First-principles data

Q: What does PW91 give for titanium oxide (Ti4O5) (#87)?
A: The mean atomic volume is 10.2 A^3/atom.

Q: What does HSE06@PBE give for Ga2SeS (P3m1) (-1% uniaxial strain along [1-100])?
A: The calculated direct gap Eg,dir is 1.974 eV.

Q: What does PET-OMAD-S+D3(BJ) (machine-learned potential) give for ScB7N8 (#8)?
A: The frequency of the lowest Γ-point optical mode (negative values denote imaginary frequencies) is 106.4 cm-1.

Task: estimate the CHGNet 0.3.0 (machine-learned potential) result for barium strontium titanium oxide (Ba2SrTi3O9) (#65) (at 12 GPa).
Answer: mean atomic volume 12.1 A^3/atom

In the lab, HfO2 (amorphous) at ambient pressure shows a band gap of 5.7 eV (electron energy loss spectroscopy).
Q: What does revPBE give for hafnium oxide (HfO2) (#137) (at 6 GPa)?
A: The calculated band gap is 4.68 eV.

Task: estimate the DFT-PBEsol result for magnesium scandium germanide (MgScGe2) (#38) (-1.6% biaxial strain in the (001) plane).
Answer: distance from scandium to the furthest atom in its first coordination sphere 2.998 Å and out-of-plane strain normal to (001) 0.767 %

Q: What does PET-OMat-S (machine-learned potential) give for ordered HfSi0.75Ge0.25 (#10)?
A: The B0 is 118 GPa.

Q: What does DFT-PBE give for magnesium cadmium zinc sulfide (Mg2CdZnS4) (#121) (+2.4% biaxial strain in the (001) plane)?
A: The frequency of the lowest Γ-point optical mode (negative values denote imaginary frequencies) is 76.50 cm-1, the mean high-frequency relative permittivity is 4.962, the static refractive index n(0) averaged over directions is 2.228 and the refractive index difference ne − no is -0.059.

Q: What does optB86b-vdW give for lead zirconium vanadium sulfide (Pb2ZrVS6) (#164)?
A: The net magnetic moment μ is 0.05 μ_B/atom.

Q: What does MACE-MPA-0 (machine-learned potential) give for the Ni-Pd compound Ni3Pd (#187)?
A: The formation energy from the elements is 0.09 eV per atom.

Q: What does GW (G₀W₀@PBE) give for cesium barium tin iodide (Cs2BaSnI6) (#83)?
A: The calculated band gap is 2.67 eV.

Experimentally, MgSiO3 (enstatite, Pbca) has a band gap of 8.8 eV (300 K, normal-incidence specular reflectance).
Q: What does DFT-r2SCAN give for magnesium metasilicate (MgSiO3) (#8)?
A: The calculated band gap is 2.11 eV.

Task: estimate the DFT-PBEsol result for the Au-Cu-Sn compound AuCuSn2 (#44) (-1% uniaxial strain along [010]).
Answer: a-axis length 4.286 Å, length of lattice vector b 10.39 Å, c 7.318 Å, D_calc 10.15 g/cm3, average nearest-neighbor distance 2.626 Å and smallest first-neighbour distance of copper 2.444 Å

Experimentally, TaIr3 (Pm-3m) has a density of 20.6 g/cm³ (approximate) and a = 3.889 Å (diffraction).
Q: What does DFT-PBEsol give for L12 TaIr3 (#221)?
A: The D_calc is 21.45 g/cm3, the average nearest-neighbor distance is 2.747 Å, the a-axis length is 3.885 Å and the average of the 12 shortest interatomic distances from the Ta site is 2.747 Å.

In the lab, Ga0.25Al0.75N (alloy, wurtzite, P63mc) shows a band gap of 5.25 eV (film, 300 K, deep-UV photoluminescence).
Q: What does DFT-PBEsol give for ordered Ga0.25Al0.75N (#8) (+2.4% biaxial strain in the (001) plane)?
A: The calculated band gap is 3.08 eV.

Q: What does DFT-PBEsol give for sulvanite copper tantalum sulfide (on the lattice of Cu3TaSe4)?
A: The B0 is 29 GPa.